{"compound": "MgAl2O4", "space_group": "I41/amd", "system": "As substituting for Mg, 1 in 4", "method": "DFT (r2SCAN)", "substitution energy [eV]": 7.90}
{"compound": "HfTiNiSi3", "space_group": "Amm2", "method": "optB86b-vdW", "density of states within about 0.2 eV of the Fermi level [states/eV per atom]": 0.723}
{"compound": "Rh3Pd", "space_group": "I4/mmm", "system": "(100) face, 3.8 Å thick", "method": "MACE-MPA-0 (machine-learned potential)", "surface energy [J/m²]": 1.95}
{"compound": "ilmenite-type CoMnO3", "system": "vanadium on the manganese site, site fraction 1/8", "method": "r2SCANh", "calculated gap between filled and empty levels [eV]": 1.552, "net spin moment of the cell [μB]": 2, "largest spin moment on one atom [μB]": 2.682}
{"compound": "ordered Ga0.25Al0.75P0.5Sb0.5", "space_group": "Cm", "system": "(010) face, 6.2 Å thick", "method": "AM05", "electron affinity [eV]": 4.78}
{"compound": "PbFCl-type NdSF", "method": "DFT (r2SCAN)", "remark": "doubtful: the cell isn't fully relaxed", "volume [Å³ per atom]": 17.9, "measured": "volume = 17.76 Å³/atom (diffraction)"}
{"compound": "Tc2P3", "space_group": "C2/m", "system": "(100) surface, 5.1 Å film", "method": "vdW-DF2", "density of states within about 0.2 eV of the Fermi level [states/eV per atom]": 0.578}
{"compound": "triclinic copper tungstate", "system": "hafnium on the copper site (Hf_Cu), site fraction 1/4", "method": "DFT (r2SCAN)", "remark": "not the ground state", "calculated widest gap near the Fermi level [eV]": 0.910, "calculated gap between filled and empty levels [eV]": 0.000, "measured": "undoped CuWO4 (P-1): band gap = 2.3 eV"}